[PET-MAD-S 1.6+D3(BJ) (machine-learned potential)] ordered Cd0.25Zn0.75S [P3m1, trigonal], +1.5% biaxial strain in the (10-10) plane, other dimensions held: ΔE vs. the undeformed cell = 4.799 meV atom⁻¹, direction-averaged in-plane stress σ_ip (positive for tension) = 2.406 GPa
[PBEsol] YFe2Si2 [I4/mmm]: mean density of states in a window of roughly ±0.2 eV centred on E_F = 0.887 states/eV per atom, intraband plasma frequency ω_p (isotropic average) = 3.914 eV, Drude plasma frequency for light polarized in the basal plane = 3.395 eV, c-axis unscreened plasma energy = 4.786 eV, direction-averaged ρλ = 10.88 10⁻¹⁶ Ω m², basal-plane resistivity scaling figure of merit (ρ_0λ) = 13.17 10⁻¹⁶ Ω m²
[CHGNet 0.3.0 (machine-learned potential)] MgSn5O6 [Cm]: cell volume per atom = 19.8 Å^3/atom
[PBEsol] LiNbO3-type MgTiO3 [R3c, rhombohedral]: cell volume per atom = 10.2 Å^3/atom [observed: MgTiO3 (R-3): volume = 10.26 Å³/atom (diffraction)]
[LDA] TiNb2Se6 [R-3, rhombohedral]: lowest zone-center optical phonon frequency (negative if imaginary) = 107.8 cm-1
[GW (G₀W₀@PBE)] ordered In0.5Al0.5P [P-4m2, tetragonal], +0.5% uniaxial strain along [001]: calculated minimum direct energy gap = 2.481 eV [observed: In0.5Al0.5P (alloy, F-43m): smallest direct gap = 2.61 eV (film, 6e+17 carriers per cm³, p-type cladding layer in laser structure, photoreflectance)]
[PBEsol] B2 NiAl [Pm-3m], +2% uniaxial strain along [111]: lowest zone-center optical phonon frequency (negative if imaginary) = 275.2 cm-1
[LDA] Na2BiNbO6 [R3]: calculated VBM–CBM gap = 1.17 eV